DFT results

optB88-vdW predicts that CaSrH<sub>4</sub> (100) (Pmn2<sub>1</sub>) (7.5 Å thick film) has an electron affinity of 1.09 eV.
PBE0@PBE predicts that the (100) surface of orthorhombic MgSiN2 (Pna21) (5.3 Å film) has an electron affinity of 1.81 eV.
DFT-LDA gives a 2D form of PbGePBr (Pmn2<sub>1</sub>) (2-layer) an electron affinity of 4.95 eV.
GGA-PBEsol gives a 2D form of MoWSO<sub>3</sub> (remark: doubtful) an electron affinity of 4.01 eV.
HSE06@PBE predicts that zinc-blende InP (110) (F-43m) (16.7 Å thick film) has an electron affinity of 3.91 eV. Experiment gives the (110) surface of InP (F-43m) an electron affinity of 4.4 eV ((110) face, derived from the photoelectric threshold).
HSEsol predicts that w-InN (10-10) (6.1 Å thick film) has an electron affinity of 4.41 eV. In the lab, InN (P63mc) shows an electron affinity of 5.8 eV.
GGA-PBE predicts that the (11-20) surface of Al2CS (R3m) (3.5 Å film) has an electron affinity of 3.05 eV.
WC predicts that the (100) surface of AgAuS (Cmcm) (6.7 Å film) has an electron affinity of 4.11 eV.